First-principles data

At the PBEsol level, an ultrathin sheet of zirconium monochloride (-0.8% in-plane biaxial strain) shows an average nearest-neighbour interatomic distance of 2.602 Å, a thickness between the outermost atoms of 5.850 Å, a minimum distance from Cl to its nearest neighbors of 2.602 Å and a distance from chlorine to the furthest atom in its first coordination sphere of 2.602 Å.
According to LDA, ZnPbTe2 (space group R-3m) has an elastic constant C13 of 50.17 GPa, an elastic constant C33 of 99.02 GPa, an elastic constant C44 of 34.17 GPa, a Poisson's ratio ν_H in the Hill approximation of 0.322, a longitudinal sound velocity v_l (polycrystalline) of 3.455 km s⁻¹ and an aggregate shear-wave velocity V_S of 1.772 km s⁻¹.
According to LDA, hexagonal close-packed nickel (ε = +1.6% along [1-100], all other strain components zero) (remark: doubtful) has an average Fermi velocity of 1.952 10⁵ m/s.
According to PBEsol, ReWV2 (space group Fm-3m) has a compression modulus of 287 GPa.
Measurements on Ca2MgWO6 (P21/c) find a volume of 11.60 Å³/atom (293 K, diffraction). At the r²SCAN level, calcium magnesium tungstate (space group Fm-3m) shows a volume of 12 Å³ per atom.
At the PBE level, Ba2ZrRuO6 (space group Fm-3m) (at 1.5 GPa) shows a net spin moment of 0.2 μB per atom.
At the rigid-ion Morse (force field) level, ordered Mg2Zr0.5Ti0.5O4 (space group C2/m) (ε = +4.5% along [001], all other strain components zero) shows an E_strain of 20.38 meV atom⁻¹ and a uniaxial stress (tension positive) of 11.97 GPa.
When SnS2 (berndtite, P-3m1) is measured, the band gap is 2.1 eV. According to HSEsol, tin(IV) sulfide (space group I-42d) has a calculated band gap E_g of 2.8 eV.
According to PET-OMAD-S (machine-learned potential), GeBi2Se2Te2 (space group Imm2) has a volume of 30 Å³ per atom.
At the r²SCAN level, Ta6NbC7 (space group Immm) (+1% biaxial strain in the (001) plane) shows a D(E) averaged from about 0.4 eV below to about 0.4 eV above E_F of 0.313 states/eV per atom, an E_strain of 4.890 meV atom⁻¹ and a half-trace of the in-plane stress tensor (compression negative) of 6.900 GPa.
At the optB86b-vdW level, aluminium niobate (space group P-4m2) (remark: doubtful) shows a CBM effective mass of 0.70 m_0.
According to MACE-MPA-0+D3(BJ) (machine-learned potential), ordered W0.5Mo0.5S2 (space group P-6m2) ((0001)-plane biaxial strain: +1.2%) has an E_strain of 5.265 meV atom⁻¹ and a half-trace of the in-plane stress tensor (compression negative) of 3.825 GPa.
According to PBEsol+D3, ordered GaSe0.5S0.5 (space group P6_3mc) (-1% strain applied along the [1-100] axis) has a volume of 22 Å³ per atom.
According to SevenNet-0 (machine-learned potential), Co9WTaTi (space group P4mm) has an elastic constant C44 of 92.56 GPa, a Poisson's ratio ν_H in the Hill approximation of 0.366, a longitudinal sound velocity v_l (polycrystalline) of 5.139 km s⁻¹, an aggregate shear-wave velocity V_S of 2.363 km s⁻¹ and a Debye characteristic temperature from elastic data of 348.4 K.
According to PBEsol, VNb4Se8 (space group P6_3/mmc) (under an applied pressure of 2 GPa) has a D(E) averaged from about 0.4 eV below to about 0.4 eV above E_F of 0.400 states/eV per atom, a degree of spin polarisation around E_F of 32.34 % and a largest atomic spin magnetic moment of 1.472 μB.
At the PBEsol level, SnTiPb2O6 (space group P4mm) shows a cell parameter a of 3.990 Å, a unit-cell edge length c of 8.159 Å, a density ρ of 8.654 g/cm³, an average nearest-neighbour interatomic distance of 2.077 Å, a minimum distance from O to its nearest neighbors of 1.821 Å and a distance from oxygen to the furthest atom in its first coordination sphere of 2.105 Å.
At the rev-vdW-DF2 level, ordered Sn0.5Ge0.5S0.25Se0.75 (space group Pm) (under an applied pressure of 2 GPa) shows a calculated band gap E_g of 0.3 eV.
At the PBE level, CuSO4 (space group Pmn21) shows a net spin moment of 0.1 μB per atom.
At the LDA level, MoTi (space group C2/m) shows a calculated band gap E_g of 0.0 eV.
According to PBEsol, AgCuCl2 (space group P-4m2) (under an applied pressure of 2 GPa) (remark: doubtful) has a frequency of the lowest Γ-point optical mode (negative values denote imaginary frequencies) of 28.40 cm^-1.
At the PBE level, Pb2SbNbO6 (space group Pmm2) (remark: doubtful: it includes the strain energy of another functional's geometry) shows a formation enthalpy of -1.6 eV/atom.
Experiment gives unstrained LuH2 (Fm-3m) a volume of 10.62 Å³/atom (diffraction). At the PET-OMAD-S (machine-learned potential) level, fluorite-type lutetium dihydride (space group Fm-3m) ((110)-plane biaxial strain: +0.75%) shows a volume of 10 Å³ per atom.
Measurements on unstrained CuWO4 (P-1) find a volume of 11.02 Å³/atom (diffraction). According to CHGNet 0.3.0+D3(BJ) (machine-learned potential), copper(II) tungstate (space group P-1) ((010)-plane biaxial strain: -1.5%) has a volume of 11 Å³ per atom.
At the PBEsol level, PdNiSi2 (space group P21/m) (-0.75% biaxial strain in the (001) plane) shows a cell parameter a of 7.838 Å, a b of 3.376 Å, a unit-cell edge length c of 7.974 Å, a density ρ of 6.993 g/cm³, an average nearest-neighbour interatomic distance of 2.322 Å and a minimum distance from Si to its nearest neighbors of 2.283 Å.
Experiment gives Cu3Ba2O4Cl2 (I4/mmm) a volume of 19.10 Å³/atom (diffraction). At the r²SCAN level, Cu3Ba2O4Cl2 (space group I4/mmm) shows a volume of 20 Å³ per atom.
According to PBEsol, CsBiRe2O8 (space group P-3m1) has a D(E) averaged from about 0.4 eV below to about 0.4 eV above E_F of 0.468 states/eV per atom.
At the rVV10 level, ScB2N3 (space group R32) shows a formation enthalpy of -0.9 eV/atom.
According to HSE06, ordered Hf0.5Ti0.5O2 (space group Pc) (+0.75% strain applied along the [001] axis) has a calculated smallest direct gap of 5.050 eV.
According to PBEsol, cadmium telluride ((001)-plane biaxial strain: -0.75%) has an E_strain of 0.498 meV atom⁻¹ and a half-trace of the in-plane stress tensor (compression negative) of -0.321 GPa.
According to PBEsol, Bi2AlTlHf (space group P-4m2) ((100) biaxial strain, ε_∥ = -2.4%, ε_⊥ = 0) has a calculated band gap E_g of 0.0 eV.
According to PBE, CuCeGeH (space group P-3m1) has a formation enthalpy of -0.6 eV/atom.
According to vdW-DF-cx, CuAuGe2 (space group P-3m1) has a D(E) averaged from about 0.2 eV below to about 0.2 eV above E_F of 0.349 states/eV per atom and an average Fermi velocity of 10.08 10⁵ m/s.